Simulation summary

Q: What does AM05 give for NaAuCdSiS2Se2 (P1)?
A: The computed band-gap energy is 1.45 eV.

Task: estimate the HISS result for alpha-BeO.
Answer: computed band-gap energy 11.00 eV
In experiments on it, the band gap is 10.6 eV (wurtzite).

Task: estimate the HISS result for SnTaZr (P4/nmm).
Answer: computed band-gap energy 0.00 eV

Q: What does AM05 give for Al₂OSi (I4̄2d)?
A: The computed band-gap energy is 0.00 eV.

Q: What does HSE12s+SOC give for ordered Mg₀.₃₇₅Cd₀.₆₂₅S (R3m)?
A: The computed band-gap energy is 2.70 eV.

Q: What does LDA give for MgHg2ZnTe4 (P3m1) (+3.38% shear strain between [11-20] and [0001]) (remark: doubtful: the gap is so narrow that the bands may be crossed or inverted)?
A: The computed band-gap energy is 0.03 eV.

Q: What does DD-PBE0 give for double perovskite Sr2AlTaO6 (Fm-3m) (at 10 GPa)?
A: The computed band-gap energy is 5.81 eV.

Q: What does PBE0-1/3 give for HgMg₅O₆ (P6̄m2)?
A: The computed band-gap energy is 2.43 eV.

Task: estimate the HSE06 result for PbRb₂Sb₂ (Ibam) (constrained to the Cs₂PbSb₂ lattice).
Answer: computed band-gap energy 0.89 eV

Task: estimate the WC result for CsIrTe₂ (R3̄m).
Answer: computed band-gap energy 0.75 eV

Q: What does HSEsol give for PPt₅Zn (P4/mmm)?
A: The computed band-gap energy is 0.00 eV.

Q: What does HSE06 give for LiPRuZr (F4̄3m)?
A: The computed band-gap energy is 1.81 eV.

Task: estimate the HSE06 result for AlCd₄InSi₂Sr₂ (C2) (at 1.5 gigapascals).
Answer: computed band-gap energy 0.00 eV

Q: What does r2SCAN give for F₆HgPb (R3̄)?
A: The computed band-gap energy is 1.84 eV.

Task: estimate the r2SCAN-L result for AgInGeSe4 (I-4) (+1.5% uniaxial strain along [001], other dimensions held).
Answer: computed band-gap energy 1.14 eV
When unstrained AgInGeSe4 (tetragonal) is measured, the band gap is 1.58 eV.

Q: What does HSE06 give for As₂Ga₆N₃P (P31m)?
A: The computed band-gap energy is 0.00 eV.

Q: What does SCAN give for GeK₂Na₂O₄ (C2/m)?
A: The computed band-gap energy is 1.23 eV.

Task: estimate the PBEsol result for F₆NaRu (R3̄) (+1% isotropic strain within the (0001) plane) (remark: doubtful: it relaxed to a cell whose proportions differ from the given one's by over 8%).
Answer: computed band-gap energy 1.22 eV

Task: estimate the SG4 result for HfN₃RuTi (I4mm) (constrained to the HfTiNbN₃ lattice).
Answer: computed band-gap energy 0.00 eV

Task: estimate the r2SCAN+rVV10 result for InO₄V-V (+1.5% isotropic strain within the (001) plane).
Answer: computed band-gap energy 1.99 eV

Q: What does HSE06 give for Cd₂HgS₂Se (Cm)?
A: The computed band-gap energy is 1.23 eV.

Q: What does LDA (VWN) give for Te₂W (R3m) (-1.5% isotropic strain within the (0001) plane)?
A: The computed band-gap energy is 0.95 eV.
Experiment gives Te2W (1T') a band gap of 0.06 eV (monolayer, film, epitaxial, approximate, spin-orbit gap, STS and ARPES).

Q: What does r2SCAN give for Ge₂PtZr (P4/nmm) (constrained to the ZrCoGe₂ lattice)?
A: The computed band-gap energy is 0.00 eV.

Task: estimate the HSE06 result for Zn3SSe2 (P3m1).
Answer: computed band-gap energy 2.56 eV